Crystal & Space group & System & Theory & Cell volume per atom [Å³ per atom] & measured \\
\hline
K6NbVSe8 (potassium niobium vanadium selenide) & R3, rhombohedral & - & r2SCAN & 32.0 & - \\
CoNi2RuSi4 (cobalt nickel ruthenium silicide) & Pm, monoclinic & at a pressure of 6 GPa & PBEsol & 11.8 & - \\
ordered Cd0.75Zn0.25Se0.25Te0.75 & R3m, rhombohedral & - & PBE & 32.9 & - \\
NiSnNb2O8 & C2/m & -1% biaxial strain in the (001) plane & PET-OMat-S (machine-learned potential) & 14.0 & - \\
CdHg2SeTe2 & P3m1 & - & PBE & 34.4 & - \\
AlGaP2 & P-4m2 & -0.75% uniaxial strain along [110] & PBEsol & 20.2 & - \\
Ag2HgV2O7 (silver mercury vanadium oxide) & P-42_1m, tetragonal & - & PBE+U & 17.4 & - \\
SnSi3O8 & C2 & +0.5% uniaxial strain along [001] & rigid-ion Morse (force field) & 14.9 & - \\
La2YScO6 (lanthanum yttrium scandium oxide) & P3m1, trigonal & - & r2SCAN & 14.3 & - \\
lead(II) zirconate & Amm2, orthorhombic & uniaxial [010] strain of -1.5% & PET-OMat-S (machine-learned potential) & 14.9 & unstrained PbZrO3 (Amm2): volume 14.36 Å³/atom (diffraction) \\
La2SSe2 & P-6m2, hexagonal & ε_biax = -1.5% in the (10-10) plane & PBE & 34.6 & - \\
RuNiGe4 (ruthenium nickel germanide) & R-3m, rhombohedral & - & PBE & 16.9 & - \\
Pt2Al3 & P-3m1 & at 5 GPa & MEAM (force field) & 15.8 & - \\
Nb-W-Mo compound NbWMo & Fmm2, orthorhombic & - & PET-OMat-S (machine-learned potential) & 16.7 & - \\
tellurium & C2/m, monoclinic & - & PBE+D3(BJ) & 31.7 & Te (P3121): volume 34.00 Å³/atom (diffraction) \\
zirconium disulphide & P2_1/c, monoclinic & - & LDA & 19.5 & - \\
ordered In0.5Al0.5Sb & P-4m2, tetragonal & at a pressure of 2 GPa & PBEsol & 30.6 & - \\
ordered Ga0.5Al0.5N & P3m1, trigonal & P3m1 ordering, 17% unlike pairs & LDA & 10.9 & - \\
SrAl2HfO6 & Imm2 & - & MACE-MPA-0 (machine-learned potential) & 10.6 & - \\
Sn2CGe & P-4m2, tetragonal & at a pressure of 6 GPa & r2SCAN & 20.5 & - \\
YLaB4C4 & P4/m, tetragonal & - & MACE-MPA-0 (machine-learned potential) & 10.8 & - \\
NbMoN2 (niobium molybdenum nitride) & P-3m1, trigonal & - & PBE & 10.6 & - \\
Ba2FeNbO6 & I4/mmm & - & SevenNet-l3i5 (machine-learned potential) & 13.8 & - \\
AuGaTe2 (gold gallium telluride) & P3m1, trigonal & ε_biax = -2% in the (0001) plane & LDA & 28.8 & - \\
Ge3N4 & I-43d & -1.5% biaxial strain in the (111) plane & PET-OMAD-S (machine-learned potential) & 11.0 & - \\
ordered W0.5Mo0.5S3 & P4/mmm, tetragonal & - & PET-OMAD-S (machine-learned potential) & 24.9 & - \\
Cs3YBr6 & Fm-3m & at 6 GPa & PBEsol & 35.6 & - \\
CuPt-ordered Ga0.5Al0.5As & - & - & LDA & 22.3 & - \\
Cd4Te3Se & P-43m & -0.5% biaxial strain in the (111) plane & SevenNet-l3i5 (machine-learned potential) & 34.6 & - \\
Zn2SSe & P3m1 & - & PBE+D3(BJ) & 21.5 & - \\
ordered CoNiSi0.5Ge0.5 & P-6m2, hexagonal & - & r2SCAN & 11.0 & - \\
ordered Mg0.5Cd0.5S & R3m, rhombohedral & ε_biax = +2% in the (0001) plane & PBE & 25.1 & - \\